crystal & symmetry & case & theory & remark & volume [Å³/atom] & experimental value \\
\hline
ordered In₀.₂₅Al₀.₇₅As & No. 42 & - & PBEsol & - & 24.1 & - \\
NaLi₂CrO₄ & No. 121 & at 10 GPa & MACE-MPA-0 (machine-learned potential) & - & 10.3 & - \\
TlGaSTe & No. 156 & - & rev-vdW-DF2 & - & 29.2 & - \\
NiAg3 & I4/mmm & - & PBEsol & - & 15.0 & - \\
C₄H₂N₂Te₄ & No. 14 & at 4.5 GPa & rVV10 & - & 16.2 & - \\
MAX-phase niobium gallium carbide & - & +1% uniaxial strain along [0001] & HISS+SOC & - & 14.2 & - \\
wurtzite aluminum antimonide & No. 186 & - & PET-OMat-S (machine-learned potential) & - & 30.2 & AlSb (F-43m): volume = 28.86 Å³/atom (diffraction) \\
Y₃PdZn₂ & No. 123 & +2.4% uniaxial strain along [001] & r2SCAN & - & 22.4 & - \\
LiNi5 & P-62m & - & PBEsol & - & 10.4 & - \\
ordered Ga₀.₅In₀.₅S & No. 166 & - & PET-MAD-S 1.6 (machine-learned potential) & - & 20.7 & - \\
Cd₃Be₅Te₈ & No. 160 & - & r2SCAN & - & 27.1 & - \\
Lu₃CuGeS₇ & No. 173 & - & HSE06 & - & 19.8 & - \\
Cs2Rb2KCuSb2 & R-3m & - & HSE06 & - & 41.8 & - \\
ZrPd₂NiGe₂ & No. 115 & - & PBEsol & - & 16.0 & - \\
Mg₃Nb₆O₁₁ & No. 164 & -0.75% biaxial strain in the (0001) plane & MACE-MPA-0 (machine-learned potential) & - & 12.2 & unstrained Mg3Nb6O11 (P-3m1): volume = 11.80 Å³/atom (diffraction) \\
MgZrPd₂ & No. 65 & +1.5% biaxial strain in the (100) plane & r2SCAN & - & 17.5 & - \\
W₂Mo₂NbCrC₆ & No. 8 & -2.4% biaxial strain in the (001) plane & HSE06 & - & 9.8 & - \\
Pt₂Cu₃ & No. 166 & - & HSE06 & - & 13.5 & - \\
TaW₇ & No. 12 & +0.8% uniaxial strain along [100] & PBEsol & - & 15.9 & - \\
CoPtO₄ & No. 109 & no spin & PBEsol & - & 9.7 & - \\
C18H22Al2O4Se2 & P-1 & at 1 GPa & rVV10 & - & 10.0 & C18H22Al2O4Se2 (P-1) at ambient pressure: volume = 11.39 Å³/atom (163 K, diffraction) \\
C8H10FNO & P-1 & - & HSE06+D3 & - & 8.7 & - \\
AgAl & No. 198 & - & r²SCAN-L & - & 16.8 & AgAl (R-3m): volume = 17.18 Å³/atom (diffraction) \\
AuVS2 & R-3m & at 20 GPa & PBEsol & - & 14.1 & AuVS2 (P63/mmc) at ambient pressure: volume = 16.49 Å³/atom (diffraction) \\
Be₄ZnS₅ & No. 119 & - & HSE06 & - & 15.3 & - \\
C₃H₉ClSi & No. 11 & at 8 GPa & HSE06+D3 & - & 7.8 & C3H9ClSi (P21/m) at ambient pressure: volume = 11.72 Å³/atom (157 K, diffraction) \\
Mn3Co2 & C2/c & - & PBEsol & - & 10.1 & - \\
Y₂Ni₈SiGe & No. 71 & - & PET-MAD-S 1.6 (machine-learned potential) & - & 13.5 & - \\
Y₂Sc₂O & No. 123 & - & r²SCAN-L & - & 21.7 & - \\
Y2C3 & I-43d & -2% uniaxial strain along [110] & r2SCAN & - & 14.0 & - \\
Mn2CoInN & P4/mmm & - & SCAN & doubtful & 12.6 & - \\
CaSn₂Bi₂ & No. 166 & - & PBEsol & - & 31.4 & - \\